{"compound": "P2SiSn", "space_group": "I-42d, No. 122", "method": "DFT (LDA)", "remark": "doubtful: it includes the strain energy of another functional's geometry", "enthalpy of formation [eV atom⁻¹]": 0.0}
{"compound": "Zr2Mo3WO16", "space_group": "P1", "system": "+1% biaxial strain in the (001) plane", "method": "DFT (r2SCAN)", "CBM effective mass [m0]": 1.85}
{"compound": "CuIrNbW", "space_group": "Pmm2, No. 25", "method": "HSEsol", "theoretical band-gap energy [eV]": 0.0}
{"compound": "Sr4PbSnS6", "space_group": "C2/m", "method": "DFT (PBEsol)", "remark": "doubtful", "reciprocal of the direction-averaged inverse hole effective mass [m0]": 0.397}
{"compound": "CoSe", "space_group": "P42/mmc", "method": "DFT (r2SCAN)", "mean atomic volume [Å^3/atom]": 17, "measured": "CoSe (P63/mmc): volume 15.12 Å³/atom (diffraction)"}
{"compound": "Ag3C6K2Rb", "space_group": "C2/m, No. 12", "method": "DFT (r2SCAN)", "reciprocal of the direction-averaged inverse hole effective mass [m0]": 1.011}
{"compound": "CoSiTi", "space_group": "Pnma, No. 62", "system": "-1.6% biaxial strain in the (001) plane", "method": "DFT (PBEsol)", "mean atomic volume [Å^3/atom]": 12}
{"compound": "AsIn5Sb2SnTe", "space_group": "P1, No. 1", "system": "+3% biaxial strain in the (001) plane, other dimensions held", "method": "DFT (r2SCAN)", "elastic strain energy [meV atom⁻¹]": 17.37, "mean in-plane stress (negative in compression) [GPa]": 2.551}
{"compound": "Ag2Au", "space_group": "Immm, No. 71", "method": "LDA (VWN)", "mean density of states in a window of roughly ±0.2 eV centred on EF [states/eV per atom]": 0.259, "average vF [10⁵ m/s]": 11.89}
{"compound": "AsLaPt2", "space_group": "I-42d, No. 122", "method": "DFT (PBEsol)", "mean atomic volume [Å^3/atom]": 24}
{"compound": "HgS2V", "space_group": "Pmc2_1, No. 26", "system": "spins alternating (100) planes", "method": "r²SCAN+D3(BJ)", "remark": "doubtful: it includes the strain energy of another functional's geometry", "energy difference E − EFM (reference initialized as FM) [meV per V atom]": -2.13}
{"compound": "Zr4TiN5", "space_group": "R-3m", "method": "hybrid DFT (HSE06)", "theoretical band-gap energy [eV]": 0.0}
{"compound": "Co2NiRhW2", "space_group": "C2, No. 5", "system": "+1.6% biaxial strain in the (001) plane, other dimensions held", "method": "SG4", "mean density of states in a window of roughly ±0.2 eV centred on EF [states/eV per atom]": 1.093}
{"compound": "Co3Ge3NiSi", "space_group": "R3, No. 146", "system": "-1.6% biaxial strain in the (10-10) plane", "method": "DFT (PBEsol)", "mean atomic volume [Å^3/atom]": 11}
{"compound": "Co2NiPt", "space_group": "P4/mmm, No. 123", "method": "DFT (r2SCAN)", "mean density of states in a window of roughly ±0.2 eV centred on EF [states/eV per atom]": 0.791, "average vF [10⁵ m/s]": 3.859, "spin polarisation in the vicinity of the Fermi level [%]": -63.26, "largest single-site spin moment (m_max) [μB]": 2.135}
{"compound": "C2SiZr", "space_group": "P3m1, No. 156", "system": "+1.5% biaxial strain in the (0001) plane", "method": "DFT (PBEsol)", "CBM effective mass [m0]": 0.32}
{"compound": "MoSi2W2", "space_group": "P4/mbm, No. 127", "method": "PET-OMat-S (machine-learned potential)", "elastic constant C44 [GPa]": 138.3, "Poisson's ratio from the Hill-averaged bulk and shear moduli": 0.342, "longitudinal sound speed in the polycrystalline material [km s⁻¹]": 5.286, "polycrystalline shear wave velocity [km s⁻¹]": 2.589, "Debye temperature from elastic wave velocities [K]": 354.5}
{"compound": "CaH4K2", "space_group": "I4/mmm, No. 139", "method": "MS-B86bl", "CBM effective mass [m0]": 0.94}
{"compound": "SrHg2Ga2", "space_group": "P4/nmm", "system": "+2% biaxial strain in the (110) plane", "method": "DFT (r2SCAN)", "relative change in the (110) interplanar spacing [%]": -1.526}
{"compound": "MnFe5Ni2", "space_group": "I4/mmm", "method": "MEAM (force field)", "min. optical phonon freq. at Γ (imag. as negative) [cm⁻¹]": 43.89}
{"compound": "RbAu2PSe4", "space_group": "I222", "system": "+2.25% biaxial strain in the (001) plane, other dimensions held", "method": "DFT (PBEsol)", "CBM effective mass [m0]": 0.83}
{"compound": "wolframite-type nickel molybdate", "space_group": "P2/c, No. 13", "system": "at 20 GPa", "method": "PBEsol+SOC", "largest single-site spin moment (m_max) [μB]": 1.454, "max. abs. orbital moment on a single atom [μB]": 0.131, "measured": "NiMoO4 (C2/m) at ambient pressure: ordered moment 1.62 μB (for Ni, 1.5 K, neutron powder diffraction)"}
{"compound": "thortveitite-type zinc pyrophosphate", "method": "DFT (r2SCAN)", "strong-absorption onset (α = 10 μm⁻¹) [eV]": 6.845, "R at 589 nm [%]": 7.175, "n at 589 nm": 1.732, "k at 589 nm": 0.000, "n at 193 nm": 2.035, "k at 193 nm": 0.092}
{"compound": "scandium phosphide (ScP)", "space_group": "P6_3/mmc, No. 194", "system": "started as NiAs type", "method": "AM05", "mean atomic volume [Å^3/atom]": 19, "measured": "ScP (Fm-3m): volume 18.74 Å³/atom (diffraction)"}